Simulation summary

Compound; Space group; experimental value; Functional; Remark; Calculated least direct gap [eV]
Dy2O3; R-3; Dy2O3 (Ia-3): band gap = 4.9 eV; HSE06 hybrid DFT; 4f levels left out; 5.77
NaInTe2; I4/mcm; -; HSE06 hybrid DFT; -; 1.56
KSbP2Se6; P21; -; HSE06 hybrid DFT; -; 2.62
K2ZnO2; Ibam; -; HSE06 hybrid DFT; -; 3.71
BaSc2Se4; Cmcm; -; HSE06 hybrid DFT; -; 1.79
Li2CaOsN4; I-42m; -; DFT (PBE); -; 1.26
Mg(BF4)Br; C2/c; -; HSE06 hybrid DFT; -; 6.31
cubic Rb3Bi; -; -; HSE06 hybrid DFT; -; 0.78
spinel Lu2MgSe4; -; -; HSE06 hybrid DFT; -; 2.29
Cs2SiF6; Fm-3m; -; HSE06 hybrid DFT; -; 9.55
Ti3Fe2Os2Si; R-3m; -; HSE06 hybrid DFT; -; 0.93
CdMn2O4; I41/amd; -; r²SCAN+U; -; 1.60
PdSeS; P21/c; PdSeS (alloy, Pbca): band gap = 0.65 eV; r2SCAN meta-GGA; -; 1.17
ordered ZrI0.5Br1.5; P21/m; -; HSE06 hybrid DFT; -; 0.89
CaEu2H6; P-6; -; r2SCAN meta-GGA; -; 0.52
CsCrS2; P-1; -; HSE06 hybrid DFT; -; 1.49